First-principles data

We ran DFT-LDA on Y2IrCu3 (R-3m) (at the lattice parameters of Y2IrNi3) and found that its N(E) within ~0.2 eV of EF is 0.590 states/eV per atom.
When W2Pb2S5Se3 (P3m1) (at 2 GPa) is calculated with rev-vdW-DF2 (remark: doubtful: this method may have relaxed the cell to another structure than the given one), the N(E) within ~0.4 eV of EF is 0.536 states/eV per atom.
We ran MS-B86bl on TaRuPt4 (F-43m) and found that its mean atomic volume is 15.8 Å3/atom.
We ran r2SCAN meta-GGA on KCdCO3F (P-6m2) and found that its mean atomic volume is 14.0 Å3/atom. When it is measured, the volume is 14.44 Å³/atom (293 K, diffraction).